With SevenNet-0 (machine-learned potential), we obtain for TiSiO4 (F-43m) a longitudinal speed of sound in a polycrystal of 9.002 km/s, a transverse speed of sound in a polycrystal of 3.632 km/s and an elastic Debye temperature of 444.6 K. Calculations on CeNi4Cd (F-43m) (+0.75% uniaxial strain along [001]) with DFT (PBE) yield a density of 9.073 g/cm³, a mean distance to the nearest neighbour of 2.630 Å, a shortest distance from Cd to its first shell of neighbours of 2.931 Å, a longest distance from Cd to its first shell of neighbours of 3.071 Å and a mean transverse strain of -0.275 %. With DFT (PBE), we obtain for Ga3Al3NP5 (Cm) (+2% uniaxial strain along [010]) an energy relative to the unstrained cell of 2.940 meV/atom and a uniaxial stress, positive in tension of 2.480 GPa. Calculations on a sheet of TiZrSe2Te2 with DFT (PBE) (remark: doubtful) yield a density of states within about 0.2 eV of the Fermi level of 0.271 states/eV per atom. Calculations on Li6BiAs (P4/mmm) with DFT (PBE) yield a mean electron effective mass of 0.35 m_e. Calculations on ordered Hg0.5Zn0.5S0.5Te0.5 (P3m1) (4.5 GPa) with SevenNet-0 (machine-learned potential) yield a volume of 25.6 Å³/atom. With PBE+D3, we obtain for InGaP2 (P3m1) (-0.8% biaxial strain in the (0001) plane) (remark: without LO-TO splitting) a highest zone-center phonon frequency of 355 cm-1. In experiments on unstrained InGaP2 (alloy, F-43m), the highest zone-centre phonon is 372 cm⁻¹ (infrared transmission). With DFT (PBE), we obtain for AgFe (R-3m) a net magnetic moment of 1.41 μB/atom. Calculations on ordered In0.5Ga0.5Sb (P3m1) with DFT-LDA yield a volume of 31.0 Å³/atom. Calculations on Cu5Li (P6/mmm) with SCAN yield a volume of 13.1 Å³/atom. Calculations on indium monotelluride (InTe) (C2/m) ((001)-plane biaxial strain: +0.75%) with PBE+D3(BJ) (remark: doubtful: the gap is so narrow that the bands may be crossed or inverted) yield a theoretical band gap of 0.09 eV. In experiments on unstrained InTe (tetragonal TlSe-type, I4/mcm), the band gap is 0.4 eV (77 K, scanning tunnelling spectroscopy). Calculations on Pb2Pd (I4/mcm) (1.5 GPa) with RPBE yield a density of states within about 0.2 eV of the Fermi level of 0.480 states/eV per atom. Calculations on ordered In0.5Ga0.5AlO3 (Cm) with MACE-MPA-0 (machine-learned potential) yield a lowest optical phonon at the zone centre (negative if imaginary) of 82.62 cm⁻¹. Calculations on ordered Ge1.5Si1.5N4 (R-3m) with DFT (PBE) yield a theoretical smallest direct gap of 2.672 eV. With DFT-LDA, we obtain for GeSi3 (P3m1) a volume of 20.3 Å³/atom. Calculations on Ge4Ni2PdPt (Pm) ((001)-plane biaxial strain: +2%) with SevenNet-l3i5 (machine-learned potential) yield an energy relative to the unstrained cell of 4.511 meV/atom and a mean in-plane stress, positive in tension of 2.339 GPa. Calculations on HgPbS2 (R3m) with DFT-LDA yield a hole mass (harmonic mean over directions) of 0.631 m_e. With MACE-MPA-0 (machine-learned potential), we obtain for AlCGaO (P63mc) (remark: without LO-TO splitting) a highest zone-center phonon frequency of 632 cm-1. With DFT (PBEsol), we obtain for GaAl2As3 (Cmcm) a theoretical band gap of 0.00 eV. With DFT (PBEsol), we obtain for nickel aluminate (NiAl2O4) (Fd-3m) (+1.5% [110] uniaxial strain, lateral dimensions fixed) a largest spin moment on one atom of 1.563 μB, an energy relative to the unstrained cell of 1.780 meV/atom and a uniaxial stress, positive in tension of 4.432 GPa. Calculations on GaInO6Zn3 (R3m) with SCAN yield a hole mass (harmonic mean over directions) of 0.808 m_e. Calculations on a two-dimensional crystal of tungsten disulfide (WS2) (in-plane εxx = εyy = +1.5%) with HSE06 hybrid DFT yield an electron affinity of 3.89 eV. With PBE+D3(BJ), we obtain for Mo2NbS8W (Cm) (+2.4% uniaxial strain parallel to [010]) a longest distance from W to its first shell of neighbours of 2.421 Å and a mean transverse strain of -0.486 %. Calculations on a two-dimensional crystal of ReS2Se2Ti with DFT-LDA (remark: doubtful) yield a work function of 5.94 eV.